| compound | symmetry | case | theory | ΔEf [eV atom⁻¹] | observed |
|---|---|---|---|---|---|
| Br₅Re₃S₂ | #146 | - | r2SCAN+rVV10 | -0.5 | - |
| ilmenite-type TiSnO3 | R-3 | - | r²SCAN | -2.5 | - |
| F₄InNa | #14 | - | r²SCAN | -2.9 | - |
| B₂Ni₂Y | #139 | - | LDA | -0.5 | - |
| BaNiO2 | Cmcm | - | PBE+U | -1.9 | - |
| B₂Fe₃Re | #191 | - | PBE | -0.1 | - |
| CsF₆Tl₂ | #225 | spin-unpolarized | r²SCAN | -2.2 | - |
| K₂NiO₆Pt | #15 | - | r2SCAN+U | -1.0 | - |
| NiPdTe | #62 | - | r²SCAN | -0.2 | - |
| Br₆Ca₅Sn | #12 | - | r2SCAN+rVV10 | -1.9 | - |
| CoHf₅In₂ | #140 | - | r²SCAN | -0.2 | - |
| ThCr2Si2-type Co₂LaP₂ | - | - | r²SCAN | -1.0 | - |
| Na2LiAlAs2 | Ibam | - | r2SCAN+rVV10 | -0.8 | - |
| B₂BaGeO₆ | #1 | - | r²SCAN | -2.6 | - |
| BeCs₂CuF₆ | #11 | - | r²SCAN | -2.8 | - |
| AlFe₂Sc₄Si₃ | #11 | - | r²SCAN | -0.6 | - |
| CoS2 | C2/m | - | PBEsol | -0.5 | CoS2 (Pa-3): formation enthalpy -153.2 kJ/mol (298 K) |
| As₃Cd₂KMn₂ | #160 | - | r2SCAN+rVV10 | -0.4 | - |
| rutile manganese dioxide | - | - | r2SCANh | -1.9 | formation enthalpy -520 kJ/mol, or -1.8 eV/atom (298 K, Kubaschewski thermochemical tables) |
| NiAs-type manganese(II) oxide | #194 | - | r2SCAN+U | -1.9 | MnO (Fm-3m): formation enthalpy -384.8 kJ/mol (298 K, Kubaschewski thermochemical tables) |
| BaPd2Sb2 | P4/mmm | - | r2SCAN+rVV10 | -0.8 | - |
| Rb4BaS3 | Imm2 | no spin | r²SCAN | -1.4 | - |
| B₆LaY₂ | #191 | - | r²SCAN | -0.5 | - |
| Nb2NS | P63/mmc | - | r2SCAN+rVV10 | -1.1 | - |